Computed values

SrZn4Sn (space group F-43m)
functional: LDA
remark: doubtful: it includes the strain energy of another functional's geometry
enthalpy of formation: -0.08 eV atom⁻¹

SrTeWO6 (space group P3, trigonal), in the unit cell of BaTeWO6
functional: PET-OMat-S (machine-learned potential)
modulus of rigidity (Hill average): 20.60 GPa
polycrystalline Young's modulus (Hill): 52.10 GPa
second-order elastic constant C11: 99.39 GPa
second-order elastic constant C12: 41.87 GPa
second-order elastic constant C13: 8.90 GPa
second-order elastic constant C33: 48.49 GPa

beta-Pt2Si, under +2.25% shear between [1-100] and [0001]
functional: r²SCAN
mean NN distance: 2.413 Å
shortest Pt–X distance (X in the first shell): 2.366 Å
longest Pt–X distance (X = first-shell neighbor): 2.892 Å

Mg3Ag2P2Se (space group P4/mmm, tetragonal)
functional: r²SCAN
near-Fermi-level density of states (DOS, window half-width ≈ 0.2 eV): 0.366 states/eV per atom

CN6O (space group Pnma, orthorhombic)
functional: r2SCAN+D3(BJ)
length of lattice vector a: 5.371 Å
unit-cell parameter b: 5.507 Å
c-axis length: 13.85 Å
ρ: 1.817 g/cm^3
mean NN distance: 1.180 Å
shortest O–X distance (X in the first shell): 1.217 Å
observed: a = 5.431, b = 5.797, c = 13.8 Å (150 K, diffraction, on the paper's own axes)

NaBeAs (space group P4/nmm, tetragonal)
functional: r²SCAN
volume per atom: 17.2 A^3/atom
observed: NaBeAs (P63/mmc): volume 18.85 Å³/atom (diffraction)

Pb3VN3 (space group Cmcm, orthorhombic)
functional: r²SCAN
remark: doubtful
enthalpy of formation: 0.14 eV atom⁻¹

K2NiF4-type Sr2SnO4 (space group I4/mmm, tetragonal)
functional: HSE06
computed min. direct gap: 4.915 eV
observed: Sr2SnO4 (Cmce): optical gap 4.6 eV (roughly, at an unstated temperature, by optical absorption)

Ba3Tb2O5Cl2 (space group I4/mmm)
functional: PBEsol
second-order elastic constant C44: 22.39 GPa
largest single-site spin moment (m_max): 5.760 μ_B
Poisson's ratio (Voigt–Reuss–Hill average): 0.311
v_L (polycrystal): 4.316 km s⁻¹
speed of sound (shear waves, polycrystal): 2.259 km s⁻¹
Debye temperature (elastic): 277.4 K

Ca2ScPd4Ge3 (space group P-4m2, tetragonal)
functional: HSE06
enthalpy of formation: -0.87 eV atom⁻¹

MnRu2Co3 (space group C2/m)
functional: HISS
net spin moment: 2.00 μB/atom

Zr2MoAu (space group P4/mmm)
functional: PBEsol
bulk modulus B_0: 154 GPa